Computed values

Task: estimate the PET-OMat-S (machine-learned potential) result for Ba1 Ir2 Sb2 (I4/mmm).
Answer: volume per atom 26 Å^3/atom

Task: estimate the PET-OMAD-S (machine-learned potential) result for MgAl2Te4 (I422).
Answer: volume per atom 29 Å^3/atom

Task: estimate the PBEsol result for Ba1 F1 Sc1 Si1 (P4/nmm) ((100) plane strained biaxially by +1.5%).
Answer: volume per atom 25 Å^3/atom

Q: What does r²SCAN+SOC give for Cu2 Ga2 Se1 Te3 (C2) ((001) plane strained biaxially by -2.4%)?
A: The volume per atom is 25 Å^3/atom.

Q: What does HISS give for Mg1 Ni2 Zr1 (Immm)?
A: The volume per atom is 15 Å^3/atom.

Task: estimate the r2SCAN result for Na2 S4 Sn1 Zr1 (P2/m).
Answer: volume per atom 22 Å^3/atom

Task: estimate the LDA result for Rh1 Sn2 (Fm-3m).
Answer: volume per atom 21 Å^3/atom
Experiment gives Rh1 Sn2 (I4/mcm) a volume of 19.37 Å³/atom (diffraction).

Q: What does r²SCAN+D3(BJ) give for NaSr2InI2Br4 (P1)?
A: The volume per atom is 38 Å^3/atom.

Q: What does PBEsol give for Ag1 Li2 P1 S4 (I-42m)?
A: The volume per atom is 19 Å^3/atom.

Q: What does PBEsol give for Bi1 In1 O8 V2 (I-4m2)?
A: The volume per atom is 13 Å^3/atom.

Q: What does LDA give for Cs2SrCaCl6 (Fm-3m)?
A: The volume per atom is 31 Å^3/atom.

Q: What does PBEsol give for Ga5P4Sb (R3m) (at 6 GPa)?
A: The volume per atom is 20 Å^3/atom.

Q: What does HSE06 give for In3 Sn1 (I4/mmm) (remark: doubtful: it relaxed to a cell whose proportions differ from the given one's by over 8%)?
A: The volume per atom is 27 Å^3/atom.

Q: What does PBEsol give for Ge2 La2 Sc1 Zr1 (Immm)?
A: The volume per atom is 25 Å^3/atom.

Q: What does AM05 give for ordered In0.5Al0.5N (I-42d)?
A: The volume per atom is 13 Å^3/atom.

Task: estimate the r2SCAN result for As1 Li4 Na2 Sb1 (Pmm2).
Answer: volume per atom 21 Å^3/atom

Task: estimate the LDA result for Ag1 Sc1 Se2 (P3m1).
Answer: volume per atom 22 Å^3/atom

Q: What does LDA give for C2 O2 Rb1 (C2/m) (remark: doubtful: it relaxed to a cell whose proportions differ from the given one's by over 8%)?
A: The volume per atom is 15 Å^3/atom.

Task: estimate the GFN1-xTB (tight binding) result for Al1 Ga2 In1 P4 (I-42m).
Answer: volume per atom 23 Å^3/atom

Task: estimate the r2SCAN result for Ge2 Sn1 (P-3m1) ((0001) plane strained biaxially by -0.5%).
Answer: volume per atom 27 Å^3/atom

Q: What does r²SCAN+SOC give for ordered ScTe0.5Se1.5 (P1)?
A: The volume per atom is 26 Å^3/atom.

Task: estimate the PBEsol result for IrZn2Ge (P63/mmc).
Answer: volume per atom 15 Å^3/atom

Task: estimate the r2SCAN result for Ag3 Cu1 Ni1 (Cm) (8 GPa).
Answer: volume per atom 14 Å^3/atom

Task: estimate the PET-OMat-S (machine-learned potential) result for Cu4 Mg1 Sc1 (F-43m).
Answer: volume per atom 15 Å^3/atom

Q: What does PBEsol give for Cu2 Ge1 Hg1 S2 Te2 (C2)?
A: The volume per atom is 23 Å^3/atom.

Q: What does PBEsol give for BaPtAlIn (Cm)?
A: The volume per atom is 26 Å^3/atom.

Task: estimate the r²SCAN-L result for Cd3 S2 Te1 (Cmc2_1).
Answer: volume per atom 29 Å^3/atom

Task: estimate the vdW-DF2 result for Ga2AlInAs3Sb (Cm) (+2% biaxial strain in the (100) plane).
Answer: volume per atom 30 Å^3/atom

Task: estimate the rVV10 result for Pt1 Te1 (R-3m) ([1-100] axis strained uniaxially by +2.4%).
Answer: volume per atom 25 Å^3/atom
In experiments on unstrained Pt1 Te1 (R-3m), the volume is 22.65 Å³/atom (diffraction).

Task: estimate the MACE-MPA-0 (machine-learned potential) result for CsAuHgTe2 (Cmme).
Answer: volume per atom 40 Å^3/atom

Task: estimate the EAM (force field) result for Co1 Ni1 Pt2 (P2/m) ((001) plane strained biaxially by -1.2%).
Answer: volume per atom 13 Å^3/atom

Q: What does PBEsol give for Al6 Ga3 Hf2 Zr1 (Fmmm)?
A: The volume per atom is 17 Å^3/atom.